| formula | symmetry | case | functional | IP [eV] | experimental value |
|---|---|---|---|---|---|
| MgS (magnesium sulfide) | P6_3mc | (10-10) slab, d_slab = 3.5 Å | r2SCAN+rVV10 | 4.90 | - |
| monoclinic AlNbO4 | C2/m | (100) surface, 5.8 Å film | DFT (PBEsol) | 7.58 | - |
| 1T-SnSe2 | P-3m1 | sheet, 4 layers | HSE06@PBE | 6.30 | - |
| A-type Y2O3 | P-3m1 | (0001) surface, 11.6 Å film | HSEsol | 7.45 | - |
| InGaPAs | R3m | (11-20) slab, d_slab = 8.3 Å | HSE06@PBE | 5.48 | - |
| α-GeSe | Pnma | sheet, 4 layers | DFT-LDA | 4.46 | GeSe (orthorhombic layered, Pnma): ionisation energy = 5.48 eV (XPS) |
| alpha-quartz SiO2 | P3_121 | (0001) slab, d_slab = 9.1 Å | DFT (PBE) | 8.36 | SiO2 (amorphous): ionisation energy = 9.4 eV |
| scheelite-type AgReO4 | - | (0 0 1) slab, d_slab = 8.5 Å | DFT (PBEsol) | 7.12 | - |
| scheelite-type CaZnF4 | - | (0 0 1) slab, d_slab = 11.0 Å | HSE06@PBE | 10.30 | - |
| GaAlP2 (gallium aluminum phosphide) | P3m1 | (11-20) slab, d_slab = 5.8 Å | HSE06@PBE | 6.20 | - |
| InGaAlP3 | Cm | (010) surface, 8.0 Å film | MS2 | 5.73 | - |
| MoSSe | P3m1 | freestanding sheet, 2-layer | DFT-LDA | 6.03 | - |